DFT results

At the optB88-vdW level, α-Co (P6_3/mmc) (remark: without LO-TO splitting) shows a highest Γ-point phonon frequency of 251 cm⁻¹.
At the PET-OMat-S (machine-learned potential) level, ordered Hg0.5Cd0.5S0.5Te0.5 (R3m) (remark: without LO-TO splitting) shows a highest Γ-point phonon frequency of 220 cm⁻¹.
At the DFT-PBEsol level, Ti2Si3C5 (P3m1) (20 GPa) (remark: without LO-TO splitting) shows a highest Γ-point phonon frequency of 938 cm⁻¹.
At the MACE-MPA-0 (machine-learned potential) level, ZnTe (P6_422) ((0001) plane strained biaxially by +2.25%, remaining dimensions unchanged) (remark: without LO-TO splitting) shows a highest Γ-point phonon frequency of 163 cm⁻¹. Measurements on unstrained ZnTe (zinc blende, F-43m) find a highest zone-centre phonon of 177 cm⁻¹ (single crystal, 300 K, off-resonance Raman).
According to PBEsol+D3(BJ)-ATM, KLaHf2O6 (P4/mmm) (3 GPa) (remark: without LO-TO splitting) has a highest Γ-point phonon frequency of 811 cm⁻¹.
At the DFT-PBE level, Ni3Cu3Sn2 (R-3m) (remark: without LO-TO splitting) shows a highest Γ-point phonon frequency of 218 cm⁻¹.
At the MACE-MPA-0 (machine-learned potential) level, NaLi6BiO6 (R-3m) (remark: without LO-TO splitting) shows a highest Γ-point phonon frequency of 584 cm⁻¹.
According to DFT (r2SCAN), Y2ScAlO6 (P-6m2) (+1% (0001) biaxial strain) (remark: without LO-TO splitting) has a highest Γ-point phonon frequency of 861 cm⁻¹.
According to SevenNet-0 (machine-learned potential), Pb2RuZrO6 (I4/m) (remark: without LO-TO splitting) has a highest Γ-point phonon frequency of 690 cm⁻¹.
At the PET-OMat-S (machine-learned potential) level, ScInN2 (P-6m2) (+1.2% uniaxial strain along [0001]) (remark: without LO-TO splitting) shows a highest Γ-point phonon frequency of 535 cm⁻¹.
At the DFT-PBE level, ScIn2AlN4 (P4mm) (remark: without LO-TO splitting) shows a highest Γ-point phonon frequency of 724 cm⁻¹.
According to DFT (r2SCAN), PbSnS2 (R-3m) (remark: without LO-TO splitting) has a highest Γ-point phonon frequency of 229 cm⁻¹.
At the DFT-PBE level, Eu2STe (P4/mmm) (remark: without LO-TO splitting) shows a highest Γ-point phonon frequency of 152 cm⁻¹.
According to DFT-PBEsol, HfSi3C4 (R3m) (remark: without LO-TO splitting) has a highest Γ-point phonon frequency of 873 cm⁻¹.
According to DFT-PBEsol, rock-salt TlBr (Fm-3m) (+2.4% [001] uniaxial strain, lateral dimensions fixed) (remark: without LO-TO splitting) has a highest Γ-point phonon frequency of 59 cm⁻¹. As measured, unstrained TlBr (Pm-3m) has a zone-centre TO phonon of 43 cm⁻¹ (infrared reflectivity oscillator fit).
At the DFT-PBEsol level, ScInAlN3 (P3m1) (at the lattice parameters of ScGaAlN3) (remark: without LO-TO splitting) shows a highest Γ-point phonon frequency of 746 cm⁻¹.
According to Stillinger-Weber (force field), ordered Cd0.5Zn0.5S0.25Se0.75 (Pm) (remark: without LO-TO splitting) has a highest Γ-point phonon frequency of 417 cm⁻¹.
According to DFT-PBEsol, ordered In0.2Sc0.8N (I4/m) (remark: without LO-TO splitting) has a highest Γ-point phonon frequency of 549 cm⁻¹.
According to MACE-MPA-0 (machine-learned potential), rock-salt ZrN (+3% (001) biaxial strain) (remark: without LO-TO splitting) has a highest Γ-point phonon frequency of 420 cm⁻¹.
At the DFT-PBE level, argutite (GeO2) (+1.5% (001) biaxial strain) (remark: without LO-TO splitting) shows a highest Γ-point phonon frequency of 762 cm⁻¹. Experiment gives unstrained GeO2 (rutile-type, P42/mnm) a highest zone-centre phonon of 873 cm⁻¹ (300 K, micro-Raman spectroscopy).
According to MACE-MPA-0 (machine-learned potential), NiSc (Pm-3m) (+1.5% biaxial strain in the (001) plane) (remark: without LO-TO splitting) has a highest Γ-point phonon frequency of 165 cm⁻¹.
According to DFT-PBE, CsRbFCl (P4mm) (+1.5% uniaxial strain along [110], other dimensions held) (remark: without LO-TO splitting) has a highest Γ-point phonon frequency of 172 cm⁻¹.
At the MACE-MPA-0 (machine-learned potential) level, ordered In0.4Ga0.4Al0.2P (R3m) (remark: without LO-TO splitting) shows a highest Γ-point phonon frequency of 421 cm⁻¹.
According to MACE-MPA-0 (machine-learned potential), HfGeO4 (P-4m2) (remark: without LO-TO splitting) has a highest Γ-point phonon frequency of 708 cm⁻¹.
According to rev-vdW-DF2, PbBrI (P3m1) (remark: without LO-TO splitting) has a highest Γ-point phonon frequency of 117 cm⁻¹.
According to DFT-PBEsol, β-NaS (+3% (11-20) biaxial strain) (remark: without LO-TO splitting) has a highest Γ-point phonon frequency of 437 cm⁻¹. As measured, unstrained NaS (P63/mmc) has a highest zone-centre phonon of 450 cm⁻¹ (powder, Raman).
At the MACE-MPA-0 (machine-learned potential) level, MgSiAs2 (P3m1) (remark: without LO-TO splitting) shows a highest Γ-point phonon frequency of 416 cm⁻¹.
At the PET-OMat-S (machine-learned potential) level, HfTi4C2N3 (R3m) (remark: without LO-TO splitting) shows a highest Γ-point phonon frequency of 672 cm⁻¹.
At the SevenNet-0 (machine-learned potential) level, Nb4CO3 (Pmmm) (remark: without LO-TO splitting) shows a highest Γ-point phonon frequency of 766 cm⁻¹.
At the DFT-PBE level, MgZn3Se4 (R-3m) (remark: without LO-TO splitting) shows a highest Γ-point phonon frequency of 269 cm⁻¹.
At the MACE-MPA-0 (machine-learned potential) level, Mn2TiMoO7 (Cm) (remark: without LO-TO splitting) shows a highest Γ-point phonon frequency of 870 cm⁻¹.
According to PET-OMat-S (machine-learned potential), ordered ZnS0.8Te0.2 (I-4m2) (remark: without LO-TO splitting) has a highest Γ-point phonon frequency of 307 cm⁻¹.